| Formula | Symmetry | System | expt. | Functional | Remark | Result |
|---|---|---|---|---|---|---|
| AlHf$_{4}$P(103) slab | I422 | - | - | DFT-r2SCAN | - | surface energy 2.32 J/m² |
| Cd$_{4}$SSe$_{3}$ | Pmn2$_{1}$ | - | - | DFT-r2SCAN | - | electron-phonon coupling λ with 0.1 holes per atom in r2SCAN 0.19; logarithmic mean energy of the phonons that couple with 0.1 holes per atom in r2SCAN 6.7 meV; superconducting temperature by anisotropic theory with 0.1 holes per atom in r2SCAN 0.0 K; superconducting temperature with 0.1 holes per atom in r2SCAN 0.0 K |
| tetragonal BaO$_{2}$ | - | - | - | AMSET (on r²SCAN's bands) | - | mobility of electrons in the photodiode 19.4 cm²/(V s); mobility of holes in the photodiode 1.4 cm²/(V s) |
| IrKSe$_{2}$ | R$\bar{3}$m | temperature: 300 | - | DFT-r2SCAN | - | lattice thermal conductivity in its best direction at 300 K by the Boltzmann equation in r2SCAN 8.49 W/(m K); mean lattice thermal conductivity with one isotope of each element at 300 K by the Boltzmann equation in r2SCAN 6.48 W/(m K); share of the heat-carrying phonons' scattering that is by four-phonon collisions at 300 K by the Boltzmann equation in r2SCAN 10.2 %; free path beyond which half of the heat is carried at 300 K by the Boltzmann equation in r2SCAN 27.4 nm; lattice thermal conductivity along a at 300 K by the Boltzmann equation in r2SCAN 8.49 W/(m K); lattice thermal conductivity along b at 300 K by the Boltzmann equation in r2SCAN 8.49 W/(m K) |
| AgCuSnTe$_{4}$Zn | I$\bar{4}$ | carriers: holes, per-atom: 0.1 | - | DFT-r2SCAN | - | superconducting temperature with 0.1 holes per atom in r2SCAN 0.0 K; superconducting temperature by anisotropic theory with 0.1 holes per atom in r2SCAN 0.0 K; electron-phonon coupling λ with 0.1 holes per atom in r2SCAN 0.22; logarithmic mean energy of the phonons that couple with 0.1 holes per atom in r2SCAN 7.4 meV |
| orthorhombic perovskite LaO$_{3}$Sc | - | temperature: 300, mass of: La, mass: 164.9 | - | Boltzmann equation in r²SCAN, with La's mass set to 164.9 | - | share of the lattice thermal conductivity that is tunnelling between modes at 300 K by the Boltzmann equation in r2SCAN, with one element's mass changed 8.10 %; share of the heat-carrying phonons' scattering that is by four-phonon collisions at 300 K by the Boltzmann equation in r2SCAN, with one element's mass changed 7.8 %; free path beyond which half of the heat is carried at 300 K by the Boltzmann equation in r2SCAN, with one element's mass changed 79.6 nm; lattice thermal conductivity along a at 300 K by the Boltzmann equation in r2SCAN, with one element's mass changed 4.75 W/(m K); lattice thermal conductivity along b at 300 K by the Boltzmann equation in r2SCAN, with one element's mass changed 5.33 W/(m K); lattice thermal conductivity along c at 300 K by the Boltzmann equation in r2SCAN, with one element's mass changed 5.66 W/(m K) |
| O$_{4}$ReY | Cmcm | - | - | DFT-r2SCAN | - | density 7.18 g/cm³; energy above competing phases 50 meV/atom; cohesive energy 6.44 eV/atom; states at Fermi level 0.19 per eV per atom |
| NaTeTl | P4/nmm | - | - | phonons at Γ and the response to a field (r²SCAN+rVV10) | - | static permittivity, as AMSET was given it 20.3; polar phonon's effective energy 12 meV |
| O$_{4}$Sb$_{2}$Zn | P4$_{2}$/mbc | - | - | DFT-r2SCAN | - | lattice thermal conductivity along a at 300 K by the Boltzmann equation in r2SCAN 1.63 W/(m K); lattice thermal conductivity along b at 300 K by the Boltzmann equation in r2SCAN 1.63 W/(m K); lattice thermal conductivity along c at 300 K by the Boltzmann equation in r2SCAN 2.92 W/(m K); free path beyond which half of the heat is carried at 300 K by the Boltzmann equation in r2SCAN 8.6 nm; mean lattice thermal conductivity with one isotope of each element at 300 K by the Boltzmann equation in r2SCAN 2.08 W/(m K); share of the heat-carrying phonons' scattering that is by four-phonon collisions at 300 K by the Boltzmann equation in r2SCAN 23.0 % |
| powellite (CaMoO$_{4}$) | - | start: r²SCAN | band gap 4.5 eV (tetragonal scheelite, single crystal, optical absorption) | G₀W₀@r²SCAN | - | least direct gap by G0W0 from r2SCAN 5.71 eV; excess of the least direct gap over the band gap by G0W0 from r2SCAN 0.00 eV |
| (221)-oriented In3AlCl6 surface | Cmc2_1 | - | - | r²SCAN+rVV10 | - | surface energy 0.14 J/m² |
| SrC4O4 | I4/mcm | - | - | r²SCAN+rVV10 | with a line 99% as strong at 209 cm⁻¹ | strongest Raman line between 120 and 400 cm⁻¹ 153 cm⁻¹ |
| Al$_{5}$P$_{3}$Se$_{3}$(010) slab | Pmm2 | - | - | DFT-r2SCAN | - | surface energy 0.99 J/m² |
| CaFe2O4-type O$_{4}$SrY$_{2}$ | - | - | - | TASK | - | computed excess of the least direct gap over the band gap in TASK 0.00 eV |
| Co2Al3 | P-3m1 | - | - | DFT-r2SCAN | - | volume 13.4 Å³ per atom |
| CsGaSe$_{3}$ | P2$_{1}$/c | - | - | strained cells' levels (r²SCAN, without spin-orbit coupling) | - | holes' deformation potential 0.4 eV |
| V2BC | Cmcm | - | - | DFT-r2SCAN | - | width of the hyperbolic range of photon energy 0.00 eV; chroma C* 7; lightness L* 78; redness a* 3; yellowness b* 6; least plasma energy over polarisations 4.00 eV |
| AgLaNi | Cmcm | - | - | DFT-PBEsol | - | shear modulus 26 GPa; Young's modulus 71 GPa |
| C$_{3}$NNb$_{2}$Zr$_{2}$(01$\bar{1}$8) slab | R$\bar{3}$m | - | - | DFT-r2SCAN | - | surface energy 1.58 J/m² |
| AgInS$_{2}$ | Pna2$_{1}$ | temperature: 600, bands: hse06, carriers: electrons, doping: 19 | - | AMSET without the carriers' screening of phonons (r²SCAN's bands fitted to HSE06's, with spin-orbit coupling) | - | Seebeck coefficient with 10¹⁹ electrons per cm³ at 600 K by AMSET -176 μV/K; peak power factor with electrons at 600 K by AMSET 4.1 μW/(cm K²); peak power factor with electrons at 600 K by AMSET along the best axis 4.5 μW/(cm K²); ratio of the best axis's peak power factor with electrons at 600 K by AMSET to the worst axis's at that doping 1.2; peak figure of merit with electrons at 600 K for an assumed lattice 0.21 |
| YRuO3 | Pnma | - | - | DFT-r2SCAN | - | energy of formation -2.44 eV per atom |
| Ta$_{4}$W(110) slab | I4/m | - | - | DFT-PBEsol | - | surface energy 2.91 J/m² |
| Dy$_{2}$NiO$_{6}$Re | P2$_{1}$/c | - | - | r²SCAN+U | - | density 9.62 g/cm³; energy above competing phases 56 meV/atom |
| Ba$_{4}$O$_{5}$Sr | I4/m | - | - | r²SCANh | - | static permittivity 45.1 |
| Mg3Ga3Al | Imm2 | - | - | DFT-r2SCAN | - | energy of formation -0.09 eV per atom |
| SmMo6S8 | R-3 | - | - | DFT-r2SCAN | - | volume 18.4 Å³ per atom |
| Cd$_{2}$MnTe$_{3}$ | P3m1 | - | - | DFT-HSE06 | - | computed band gap 2.01 eV |
| Ir$_{3}$Ti$_{4}$W | I4/mmm | - | - | Eliashberg theory (on r²SCAN's linear response, with PBEsol's spin-orbit correction) | - | Sommerfeld coefficient γ in r2SCAN, with any correction for spin-orbit coupling 16.00 mJ/(mol K²); superconducting temperature by anisotropic Eliashberg theory in r2SCAN, with any correction for spin-orbit coupling 1.0 K; electron-phonon coupling λ 0.48; superconducting temperature by isotropic Eliashberg theory in r2SCAN, with any correction for spin-orbit coupling 0.8 K; London penetration depth without defects in r2SCAN, with any correction for spin-orbit coupling 68 nm; coherence length without defects in r2SCAN, with any correction for spin-orbit coupling 422 nm |
| NaRbTe(101) slab | P4/nmm | - | - | r²SCAN+rVV10 | - | surface energy 0.33 J/m² |
| Co3V2O8 | Cmce | - | - | r²SCAN+U | - | net moment 0.69 μB per atom |
| GeO$_{4}$Si | I$\bar{4}$ | - | - | DD-RSH-CAM with spin-orbit coupling | - | computed band gap 10.06 eV |
| MgAl10O16 | R3m | - | - | DD-r²SCANH | - | computed band gap 8.69 eV |